Crystal  Symmetry  System  Functional  Remark  Highest Γ-point phonon frequency [cm⁻¹]  measured
LuAuOSe  Cmme  -  PBEsol  without LO-TO splitting  513  -
Be<sub>2</sub>Cd<sub>2</sub>STe<sub>3</sub>  Pmm2  cell parameters taken from Be<sub>2</sub>Hg<sub>2</sub>STe<sub>3</sub>  r²SCAN  without LO-TO splitting  488  -
Hf<sub>2</sub>Pt<sub>2</sub>ZnHg  C2/m  under biaxial strain of +1.6% in the (001) plane, other dimensions fixed  SevenNet-l3i5 (machine-learned potential)  without LO-TO splitting  201  -
V2MoO8  Cmm2  -2.25% uniaxial strain along [010]  r²SCAN  without LO-TO splitting  1028  -
high-cristobalite aluminum phosphate  -  -  PBEsol  without LO-TO splitting  1166  -
TiRh3  Pm-3m  -  PBEsol  without LO-TO splitting  224  -
AuSb  Cmcm  -  vdW-DF  doubtful: it relaxed to a cell whose proportions differ from the given one's by over 8%; without LO-TO splitting  149  -
Cd<sub>3</sub>Pt<sub>4</sub>Hg  I4/mmm  -  PET-OMAD-S (machine-learned potential)  without LO-TO splitting  173  -
InAuSb<sub>2</sub>  P-4m2  cell parameters taken from InGaSb<sub>2</sub>  PET-OMat-S (machine-learned potential)  without LO-TO splitting  156  -
K<sub>3</sub>O<sub>4</sub>F  I4/mmm  -  HSEsol  without LO-TO splitting  1303  -
Sc<sub>5</sub>InN<sub>6</sub>  Pmmm  -  PBEsol  without LO-TO splitting  631  -
BS (boron monosulfide)  P-3m1  cell parameters taken from BSe  r²SCAN+D3(BJ)  without LO-TO splitting  1030  unstrained BS (rhombohedral, gamma-GaS type, R-3m): highest zone-centre phonon = 1047 cm⁻¹ (powder, 300 K, Raman spectroscopy)
K<sub>2</sub>TlTaSe<sub>4</sub>  I-42m  cell parameters taken from Rb<sub>2</sub>TlTaSe<sub>4</sub>  r²SCAN+D3(BJ)-ATM  without LO-TO splitting  270  -
Tl<sub>2</sub>CdZnF<sub>6</sub>  P4/mmm  -  SevenNet-0 (machine-learned potential)  without LO-TO splitting  446  -
Ba2YZrO6  C2/m  -  PBEsol  without LO-TO splitting  711  -
LaYPt2  Amm2  +1.6% biaxial strain in the (001) plane, other dimensions held  PBEsol  without LO-TO splitting  147  -
3R-zinc indium sulfide  -  +0.5% biaxial strain parallel to (0001)  HSE06+D3  without LO-TO splitting  379  -
C54 titanium disilicide  Fddd  -2.4% biaxial strain parallel to (001)  PBEsol  without LO-TO splitting  448  -
Fe<sub>2</sub>PtPd  P4/mmm  -  EAM (force field)  without LO-TO splitting  247  -
Al2PAs  P3m1  -  PBEsol  without LO-TO splitting  413  -
orthorhombic yttrium indium oxide  -  at 1.5 gigapascals  r²SCAN  without LO-TO splitting  636  YInO3 (P63cm) at ambient pressure: highest zone-centre phonon = 611 cm⁻¹ (powder, 295 K, Raman)
SiGeCl<sub>4</sub>  Pmn2<sub>1</sub>  +2% biaxial strain parallel to (100)  rVV10  without LO-TO splitting  570  -
ZrNb<sub>3</sub>C<sub>4</sub>  I4/mmm  -  PBEsol  without LO-TO splitting  637  -
Sn3WS6Se2  P3m1  -  rVV10  without LO-TO splitting  339  -
Ti<sub>4</sub>Se<sub>5</sub>Te<sub>3</sub>  P3m1  -  rVV10  without LO-TO splitting  284  -
K<sub>3</sub>Ta<sub>2</sub>NbO<sub>9</sub>  Cmmm  -  SevenNet-l3i5 (machine-learned potential)  without LO-TO splitting  815  -
BaScAl  I4/mmm  -  r²SCAN  without LO-TO splitting  249  -
Ga<sub>2</sub>BiSbSe<sub>8</sub>  Cmmm  -  MACE-MPA-0 (machine-learned potential)  without LO-TO splitting  200  -
ZrTaRu<sub>2</sub>  P4/mmm  -  PET-OMat-S (machine-learned potential)  without LO-TO splitting  206  -
2H-chromium disulfide  P6<sub>3</sub>/mmc  [11-20]–[0001] shear strain: +5.4%  HSE06+D3  without LO-TO splitting  555  -
Sc2Zn4AlGa3  C222  on the lattice of Y2Zn4AlGa3  PBEsol  without LO-TO splitting  301  -
NaCdIrH<sub>6</sub>  F-43m  at 7.5 gigapascals  HISS+SOC  without LO-TO splitting  2232  -